garnet-type Cd3Sc2Ge3O12: calculated and measured properties

Volume
- calculated, DFT (r2SCAN): 12.13 Å³/atom
- expt.: 12.08 Å³/atom (diffraction)